Calculated properties

Task: estimate the r2SCAN result for a random alloy of (TaxV1−x)2O5 (x = 0.125) in C2/c.
Answer: E_form -2.5 eV atom⁻¹

Task: estimate the r2SCAN result for a random alloy of VxW1−xB (x = 0.733) in Cmcm.
Answer: E_form -0.8 eV atom⁻¹

Task: estimate the r²SCAN+rVV10 result for KTlHgS2 in P2/c.
Answer: E_form -0.6 eV atom⁻¹

Task: estimate the r²SCAN+rVV10 result for a random alloy of Sb1−xBix (x = 0.5) in R-3m.
Answer: E_form 0.0 eV atom⁻¹

Task: estimate the r²SCAN+rVV10 result for LiSe2Br6 in C2/m.
Answer: E_form -0.4 eV atom⁻¹

Task: estimate the r2SCAN result for a random alloy of (GdxLa1−x)2Sn2O7 (x = 0.625) in Fd-3m.
Answer: E_form -2.8 eV atom⁻¹

Q: What does r2SCAN give for Zn2SeS in P-4m2?
A: The E_form is -0.9 eV atom⁻¹.

Q: What does r²SCAN+rVV10 give for a random alloy of PbxCd1−xTe (x = 0.743) in Fm-3m (remark: The semilocal gap was 0.16 eV narrower at other k-points than at the end members' valleys, so the gap is too wide by about that)?
A: The E_form is -0.5 eV atom⁻¹.

Q: What does r2SCAN give for cubic pyrochlore calcium pyrotantalate?
A: The E_form is -3.3 eV atom⁻¹.

Q: What does r2SCAN give for lacunar spinel GaV4Se8 in F-43m?
A: The E_form is -0.9 eV atom⁻¹.

Q: What does r2SCAN give for a random alloy of Fe1−xCrx (x = 0.75) in Im-3m (remark: One of its two starts of the spins gave no result, and may have been far lower, so its energies are only upper limits)?
A: The E_form is 0.2 eV atom⁻¹.

Task: estimate the r2SCAN result for LaSiBO5 in P31.
Answer: E_form -3.2 eV atom⁻¹

Q: What does r2SCAN give for BaZn(BO3)F in P-6?
A: The E_form is -2.8 eV atom⁻¹.

Q: What does r2SCAN give for a random alloy of La3Ir0.125Ta0.875O7 in Cmcm (remark: The cell didn't keep the structure that is given, since the atoms of one kind of site moved 0.14 Å together, so its values are those of a distorted form)?
A: The E_form is -3.5 eV atom⁻¹.

Q: What does r²SCAN+rVV10 give for a random alloy of GeTe1−xSex (x = 0.133) in R3m?
A: The E_form is -0.1 eV atom⁻¹.

Task: estimate the r2SCAN result for PuMg3Rh4 in P4/mmm.
Answer: E_form -0.6 eV atom⁻¹

Task: estimate the r2SCAN result for a random alloy of Ni2.25Ag0.75Pt in Pm-3m.
Answer: E_form 0.1 eV atom⁻¹

Task: estimate the r2SCAN result for a random alloy of Cu1−xAlx (x = 0.746) in Fm-3m.
Answer: E_form 0.0 eV atom⁻¹

Measurements on BiTeI (P3m1) find a formation enthalpy of -0.2853 eV/atom (298 K, EMF data of Aliev and Babanly 2008).
Task: estimate the r²SCAN+rVV10 result for bismuth telluride iodide (BiTeI) in P21/m.
Answer: E_form -0.4 eV atom⁻¹

Task: estimate the r2SCAN result for Gd2Mo4O15 in P-1.
Answer: E_form -2.6 eV atom⁻¹

Q: What does r2SCAN give for KGeO2(OH) in Cmc21?
A: The E_form is -1.7 eV atom⁻¹.

Task: estimate the r²SCAN+rVV10 result for HgInAsSe in R3m.
Answer: E_form -0.3 eV atom⁻¹

Q: What does r²SCAN+U give for a random alloy of Sr0.5Ba1.5Ti6O13 in C2/m?
A: The E_form is -3.3 eV atom⁻¹.

Q: What does r²SCAN+rVV10 give for a random alloy of Ca4BiAsO in I4/mmm?
A: The E_form is -1.9 eV atom⁻¹.

Q: What does r²SCAN+rVV10 give for Ba3TiS5 in I4/mcm?
A: The E_form is -2.2 eV atom⁻¹.

Task: estimate the r2SCAN result for a random alloy of BaMg0.5Ag1.5Ge2 in I4/mmm.
Answer: E_form -0.4 eV atom⁻¹

Task: estimate the r2SCAN result for a random alloy of V1−xMox (x = 0.5) in Im-3m.
Answer: E_form -0.1 eV atom⁻¹

Task: estimate the r2SCAN result for Ba3YIr2O9 in P63/mmc.
Answer: E_form -2.4 eV atom⁻¹

When BN (R3m) is measured, the formation enthalpy is -247.6 kJ/mol (r-BN (rhombohedral), 298 K, derived from measured w-BN to r-BN transformation enthalpy, transformation enthalpy calorimetry).
Q: What does r²SCAN+rVV10 give for r-boron nitride in R3m?
A: The E_form is -1.4 eV atom⁻¹.

Q: What does r²SCAN+rVV10 give for GaSnICl4 in C2/m?
A: The E_form is -1.1 eV atom⁻¹.

As measured, CoF2 (P42/mnm) has a formation enthalpy of -692.9 kJ/mol (298 K).
Task: estimate the r²SCAN+U result for fluorite-type cobalt difluoride.
Answer: E_form -2.3 eV atom⁻¹

Task: estimate the r2SCAN result for a random alloy of ZnSnxGe1−xP2 (x = 0.125) in I-42d.
Answer: E_form -0.3 eV atom⁻¹